ScGe2BiTe5 in P3m1, No. 156, -1% equibiaxial strain in (0001) | HSE06 hybrid DFT | calculated E_g 1.0 eV
molybdenum diselenide in P-6m2, No. 187 | rev-vdW-DF2 | electron band mass 0.66 mₑ; vs experimental value: MoSe2 (P63/mmc): electron mass = 0.8 m_e (monolayer)
Hg2CdTe3 in I4/mmm, No. 139 | DFT (PBEsol) | DOS near E_F (about ±0.2 eV) 0.508 states/eV per atom
OsIn3 in P42/mnm, No. 136 | HSEsol | electron band mass 0.49 mₑ
HfPdPtAl in F-43m, No. 216 | DFT-LDA | DOS near E_F (about ±0.2 eV) 0.537 states/eV per atom | mean carrier speed at the Fermi energy 5.032 10⁵ m/s
Fe2CrCSn in P4/mmm, No. 123 | r2SCAN meta-GGA (remark: doubtful) | volume per atom 12 Å^3/atom
CuAu-ordered Ga2PAs, -1% equibiaxial strain in (001) | r2SCAN+rVV10 | calculated E_g 1.4 eV; vs experimental value: unstrained Ga2PAs (alloy, F-43m): band gap = 2.0 eV (300 K)
BaAg2VTeS2Se in P1, No. 1 | DFT (PBEsol) | E_f -0.7 eV per atom
Au2TeBr6 in R-3 | TM (remark: doubtful: it includes the strain energy of another functional's geometry) | E_f -0.3 eV per atom
ZrRuCoGa in P4/nmm, No. 129 | OFR2 | DOS near E_F (about ±0.4 eV) 0.460 states/eV per atom | spin polarization near the Fermi level 3.16 %
LaTeSe2O in P4/nmm, No. 129, +0.75% equibiaxial strain in (001) | r2SCAN meta-GGA | strain component in the direction normal to (001) -0.470 %
InB6As7 in R3, No. 146 | WC | reciprocal of the direction-averaged inverse hole effective mass 0.241 mₑ
MnPd2 in Cmcm, No. 63 | DFT-LDA (remark: not the ground state) | magnetization M 1.4 μ_B/atom
InGaAlSb3 in Cm, No. 8, +3% uniaxial strain parallel to [001] | SevenNet-0 (machine-learned potential) | volume per atom 32 Å^3/atom
K2TaBr6 in Fm-3m, No. 225, +2.4% uniaxial strain parallel to [110] | MACE-MPA-0 (machine-learned potential) | volume per atom 35 Å^3/atom
Ti2RuNi2Si5 in P4/mmm, No. 123 | r2SCAN meta-GGA | volume per atom 13 Å^3/atom
tungsten diselenide in R-3m, No. 166 | DFT-LDA | DOS near E_F (about ±0.2 eV) 0.289 states/eV per atom
Ti3Pd5 in P4/mmm, at 10 GPa | HSE12s+SOC | calculated E_g 0.0 eV
Mo2VSe2Te4 in P3m1, No. 156, ε_biax = +2% in the (0001) plane, all other strains zero | revTPSS | magnetization M 0.1 μ_B/atom
WCo7 in I4/mmm, No. 139 | PET-OMat-S (machine-learned potential) | G_VRH 109.5 GPa | VRH-averaged elastic modulus E 275.6 GPa | elastic stiffness c11 283.2 GPa | elastic stiffness c12 149.0 GPa | elastic stiffness c13 146.6 GPa | elastic stiffness c33 262.9 GPa
ZrNbSe3Te in Pm | MS-PBEl | DOS near E_F (about ±0.4 eV) 0.491 states/eV per atom
rutile tin dioxide, -0.75% equibiaxial strain in (100) | r2SCAN meta-GGA | reciprocal of the direction-averaged inverse hole effective mass 1.439 mₑ | E_strained − E_unstrained 1.365 meV/atom | direction-averaged in-plane stress σ_ip (positive for tension) -2.186 GPa
K4AuI2Cl in P-1, No. 2 | r2SCAN meta-GGA | calculated E_g 3.4 eV
carbon ditelluride in P-3m1, No. 164 | rev-vdW-DF2 | DOS near E_F (about ±0.2 eV) 0.635 states/eV per atom | mean carrier speed at the Fermi energy 6.754 10⁵ m/s | relative energy vs. the Pa-3 polymorph 108.3 meV/atom
Fe6InSb in P4/mmm, No. 123 | r2SCAN meta-GGA | magnetization M 2.0 μ_B/atom
InCrFBrCl in Pmm2, No. 25, without spin polarization | SOGGA | calculated E_g 0.0 eV
Ti5Al3 in Cmmm | PET-OMAD-S (machine-learned potential) | E_f -0.3 eV per atom
Na2SrCdSb2 in P-4m2 | DFT (PBEsol) | electron band mass 0.06 mₑ
GaAlNBi in Pmn21, No. 31, +1.2% equibiaxial strain in (010) | DFT-LDA | DOS near E_F (about ±0.2 eV) 0.307 states/eV per atom
AuTePSe in R3m | RPA@r2SCAN | E_f 0.2 eV per atom
NbVO5 in Cc, No. 9, +1% uniaxial strain parallel to [010] | r2SCAN meta-GGA | reciprocal of the direction-averaged inverse hole effective mass 2.449 mₑ | E_strained − E_unstrained 0.466 meV/atom | uniaxial stress (tension positive) 1.576 GPa
cubic PuAl3 | r2SCAN-L (remark: not the ground state; doubtful) | magnetization M 1.3 μ_B/atom